Calculations on InAlP2 (space group R-3m) (on the lattice of InGaP2) with DFT (PBEsol) yield a calculated bandgap of 0.00 eV. As measured, Al0.5In0.5P (alloy, F-43m) has a smallest direct gap of 2.69 eV (film, 5 K).
Calculations on rutile zinc fluoride with GW (G₀W₀@PBEsol) yield a calculated bandgap of 7.07 eV. Measurements on ZnF2 (P42/mnm) find a band gap of 7.0 eV.
With DFT (PBE), we obtain for wurtzite MgTe (space group P63mc) a calculated bandgap of 2.50 eV. In the lab, it shows a band gap of 3.49 eV (β, wurtzite, direct).
With DFT (PBEsol), we obtain for ScYN2 (space group P4/nmm) a volume of 12.8 Å³ per atom.
Calculations on HfSiC<sub>2</sub> (space group R3m, #160) with MACE-MPA-0 (machine-learned potential) (remark: doubtful: the cell is unstable against strain in DFT) yield an elastic stiffness c11 of 175.8 GPa, an elastic stiffness c12 of 139.4 GPa, an elastic stiffness c13 of 104.5 GPa, an elastic stiffness c33 of 287.8 GPa and an elastic stiffness c44 of -9.88 GPa.
With DFT (PBEsol), we obtain for half-Heusler TiNiGe (at 6 GPa) a lowest ω<sub>opt</sub>(Γ) (< 0 if imaginary) of 261.4 1/cm, a lattice thermal conductivity (κ<sub>xx</sub> + κ<sub>yy</sub> + κ<sub>zz</sub>)/3 at 300 K of 28.96 W/mK and a directionally averaged lattice thermal conductivity at 300 K without isotope scattering of 32.31 W/mK.
With DFT (PBE), we obtain for 3C-silver (+0.75% biaxial strain in the (001) plane) a DOS within ~0.2 eV of E<sub>F</sub> of 0.276 states/eV per atom, a Fermi velocity averaged over the Fermi surface of 13.92 10⁵ m/s, a polarization-averaged intraband plasma energy of 8.964 eV, an intraband plasma energy for polarisation parallel to the basal plane of 8.967 eV, a Drude plasma energy ħω_p along the c axis of 8.957 eV and a (ρλ)_avg over directions of 8.691 10⁻¹⁶ Ω m². Measurements on unstrained Ag (Fm-3m) find a plasma energy of 9.17 eV (Drude fit to measured dielectric function), a plasma energy of 8.88 eV (Drude fit to reflectance) and a plasma energy of 9.2 eV (Drude fit with constant interband permittivity).
With DFT (r2SCAN), we obtain for BaRh<sub>2</sub>P<sub>2</sub> (space group I4/mmm, #139) a DOS within ~0.2 eV of E<sub>F</sub> of 0.647 states/eV per atom, a polarization-averaged intraband plasma energy of 4.234 eV, an intraband plasma energy for polarisation parallel to the basal plane of 4.464 eV, a Drude plasma energy ħω_p along the c axis of 3.732 eV, a (ρλ)_avg over directions of 13.74 10⁻¹⁶ Ω m² and a basal-plane resistivity scaling figure of merit (ρ<sub>0λ</sub>) of 12.29 10⁻¹⁶ Ω m².
Calculations on B<sub>3</sub>PAsSb (space group Imm2, #44) with PBEsol+D3(BJ) yield an average electron effective mass of 0.33 m₀.
Calculations on half-Heusler ZrCoSb (space group F-43m, #216) (on the lattice of ZrCoBi) with DFT (LDA) yield a net magnetization of 0.00 Bohr magnetons per atom.
With PW91, we obtain for B1 titanium carbide a volume of 10.2 Å³ per atom. Experimentally, TiC (Fm-3m) has a volume of 10.13 Å³/atom (diffraction).
With AM05, we obtain for AgIn<sub>3</sub> (space group P-3m1, #164) a volume of 23.2 Å³ per atom.